First-principles data

formula; space group; method; V/N [Å³/atom]; experimental value
Ga2ZnPd2Y; #164; r2SCAN meta-GGA; 18; -
InSbS3; Cm; rVV10; 24; -
NdSb2O4I; #123; SevenNet-0 (machine-learned potential); 18; -
Cu2GeTe3; #8; BEEF-vdW; 28; -
SnRh2; #62; DFT (PBEsol); 15; volume = 15.94 Å³/atom (diffraction)
Re6V2Ta3Si; #65; PET-MAD-S 1.6 (machine-learned potential); 15; -
NiPdRu2SiGe3; #8; r2SCAN meta-GGA; 14; -
Zn4MgS4Te; #160; r2SCAN meta-GGA; 22; -
Cu3Sc3Se4S2; #8; MACE-MPA-0 (machine-learned potential); 20; -
RuNb3; #71; r2SCAN meta-GGA; 17; -
Re3UO12; #229; DFT (PBEsol); 14; -
W2NbSe6; #8; rVV10; 22; -
Zn2HgMgTe4; #121; PET-OMat-S+D3(BJ) (machine-learned potential); 31; -
InGaAlAsSb2; P1; DFT (PBEsol); 29; -
In2MgSeSTe2; #1; DFT-LDA; 29; -
Y2BaS3; #12; r2SCAN meta-GGA; 24; -
RhIrW2; #123; DFT (PBEsol); 15; -
AgCoY2; #123; DFT (PBEsol); 20; -
Al3GaN2SbAs; #8; DFT (PBEsol); 17; -
VAlO4; #63; HSE06 hybrid DFT; 11; -
Al6Cu2Ru3Co; #107; r2SCAN meta-GGA; 13; -
Co7Ti2; #69; SevenNet-l3i5 (machine-learned potential); 12; -
Pb3SSeTe; #12; SevenNet-0 (machine-learned potential); 31; -
TiHfSr4O8; #65; DFT (PBEsol); 14; -